Simulation summary

brannerite-type zinc metavanadate / DFT (r2SCAN) / bandgap (r2SCAN, SOC not included) 2.62 eV [measured: band gap = 2.09 eV (powder, diffuse reflectance)]
FrIn(SeO4)2 [No. 147] / DFT (r2SCAN) / bandgap (r2SCAN, SOC not included) 3.76 eV
Rb2CuBr5 [I4mm] / DFT (r2SCAN) / bandgap (r2SCAN, SOC not included) 0.49 eV
NaCa2SbCl8 [No. 10] / DFT (r2SCAN) / bandgap (r2SCAN, SOC not included) 3.31 eV
alpha-strontium bromide / DFT (r2SCAN) / bandgap (r2SCAN, SOC not included) 5.12 eV
TiCoBeGa [No. 216] / DFT (r2SCAN) / bandgap (r2SCAN, SOC not included) 0.48 eV
Rb2PbCd2Te4 [No. 12] / DFT (r2SCAN) / bandgap (r2SCAN, SOC not included) 1.50 eV
Ca3B2N4 [No. 64] / DFT (r2SCAN) / bandgap (r2SCAN, SOC not included) 2.98 eV